| Compound | Space group | Case | Method | Result | experiment |
|---|---|---|---|---|---|
| KI (potassium iodide) | - | film with its surfaces parallel to the (001) planes, thickness of about 11 Å, with substitution of the outermost K by Na | HSE06@PBE | calculated Eg (direct) 4.249 eV | - |
| tetragonal STO | I4/mcm, tetragonal | (100)-oriented surface, 11.0 Å slab | CHGNet 0.3.0+D3(BJ) (machine-learned potential) | surface energy σ 1.21 J/m² | - |
| monoclinic Mo3WSe3S3Te2 | Pm, monoclinic | - | PBE+D3(BJ) | enthalpy of formation -0.65 eV atom⁻¹ | - |
| bcc vanadium | - | - | vdW-DF-cx | calculated bandgap 0.00 eV | band gap = 0 eV (a metal, no gap) |